Simulation summary

Formula	Symmetry	System	Functional	Remark	Result	measured
bismuthinite (bismuth(III) sulfide)	Pnma, #62	+2.4% shear strain between [010] and [100]	HSE06+D3	-	calculated energy gap 2.11 eV	unstrained Bi2S3 (orthorhombic, Pnma): band gap = 1.3 eV
TiPt2Ni	I4/mmm, #139	-	HISS	-	calculated energy gap 0.00 eV	-
CaAgAl6	P4/mmm, #123	-	PET-OMat-S (machine-learned potential)	without LO-TO splitting	highest phonon wavenumber at q = 0 (without LO–TO splitting) 382 cm⁻¹	-
Au4SnIn	Cmmm, #65	-	PET-OMat-S (machine-learned potential)	-	Voigt–Reuss–Hill shear modulus 14.98 GPa; polycrystalline Young's modulus (Hill) 42.33 GPa; ν_VRH 0.413; aggregate compressional wave velocity V_P 2.699 km s⁻¹; v_t (polycrystal) 1.039 km s⁻¹; Debye temperature derived from elastic moduli 128.4 K	-
Ba2SH2	P-3m1, #164	-	rSCAN	-	electron effective mass m* 0.69 m_e	-
Sr2Mn2OTe2F2	I4/mmm	-0.5% uniaxial strain along [110]	sX-LDA	-	magnetic moment 0.00 μ_B/atom	-
AlBiO3	C2/m	-	SevenNet-0 (machine-learned potential)	without LO-TO splitting	highest phonon wavenumber at q = 0 (without LO–TO splitting) 605 cm⁻¹	-
AgIn2Ga	Cm, #8	on the lattice of AgIn2Sn	DFT-HSE06	-	near-Fermi-level density of states (DOS, window half-width ≈ 0.2 eV) 0.397 states/eV per atom; average Fermi velocity 9.801 10⁵ m/s	-
V4Au3	P6/mmm, #191	-	DFT-HSE06	-	atomic volume 15.6 Å³/atom	-
Hg2AgAlS4	I-42m, #121	-	DFT-PBEsol	doubtful	directional harmonic mean hole mass ⟨1/m_h*⟩⁻¹ 1.521 m_e	-
ScRhH6	R-3m, #166	-	DFT (LDA)	-	ΔH_f -0.42 eV atom⁻¹	-
MnFe2ZnN	P4/mmm	-	N12	-	ΔH_f -0.22 eV atom⁻¹	-